When InGa2AlAs4 (space group Amm2) (-2% uniaxial strain along [100]) is calculated with DFT-LDA, the strain energy per atom is 3.220 meV per atom and the σ_uniaxial (tensile > 0) is -2.175 GPa.

When MgLa2SiO6 (space group I4/m) (-2.4% (001) biaxial strain) is calculated with DFT (PBEsol) (remark: without LO-TO splitting), the highest-frequency Γ mode without LO–TO splitting is 793 cm⁻¹.

We ran DFT (r2SCAN) on NiAs-type TiSe (+1% (11-20) biaxial strain) and found that its V/N is 17.3 Å^3/atom. Experimentally, unstrained TiSe (P63/mmc) has a volume of 17.06 Å³/atom (diffraction).

When NaBa2AgBr6 (space group R3) is calculated with DFT (r2SCAN), the ε_∞ (isotropic average) is 3.126, the mean long-wavelength refractive index is 1.768 and the signed birefringence (n_ε − n_ω) is -0.022.

We ran DFT (PBEsol) on CdAlSiN3 (space group P21) (-3% (100) biaxial strain) and found that its calculated band gap E_g is 2.12 eV.

We ran DFT (PBEsol) on RbK2Cu3P2 (space group R-3m) and found that its direction-averaged hole mass m_h (harmonic mean) is 0.770 m_e, its Voigt–Reuss–Hill shear modulus is 15.22 GPa, its VRH-averaged elastic modulus E is 39.02 GPa, its elastic modulus C11 is 49.42 GPa, its elastic modulus C12 is 14.21 GPa and its elastic modulus C13 is 21.88 GPa.

When Fr6H2BrCl3 (space group Cm) (-1.5% (100) biaxial strain) is calculated with DFT (r2SCAN), the strain energy per atom is 0.870 meV per atom and the ⟨σ_∥⟩ (tension positive) is -0.210 GPa.

When CrGeSTe (space group R-3m) is calculated with optB86b-vdW, the calculated band gap E_g is 0.00 eV.

We ran DFT (PBEsol) on La2SH4 (space group R-3m) and found that its static dielectric constant is 14.1.

When LaLuScAu3 (space group I4/mmm) is calculated with MACE-MPA-0 (machine-learned potential), the formation enthalpy is -0.83 eV per atom.

When CaPb3Ga4O10 (space group P1) is calculated with CAM-B3LYP, the calculated minimum vertical band gap is 5.498 eV.

We ran r²SCAN+SOC on TaNbCo4Al6 (space group I4/mmm) (-1% (100) biaxial strain) and found that its calculated band gap E_g is 0.00 eV.

When MgZn3S2Se2 (space group Cmm2) is calculated with DFT (PBEsol), the V/N is 21.6 Å^3/atom.

When SrSnHgO2Cl2 (space group Cm) is calculated with hybrid DFT (HSE06), the calculated band gap E_g is 3.31 eV.

When Cd6S3SeTe2 (space group P3m1) is calculated with PET-OMAD-S (machine-learned potential), the B_0 is 50 GPa.

We ran r²SCAN+rVV10 on SrCoF6 (space group R-3m) and found that its formation enthalpy is -2.81 eV per atom.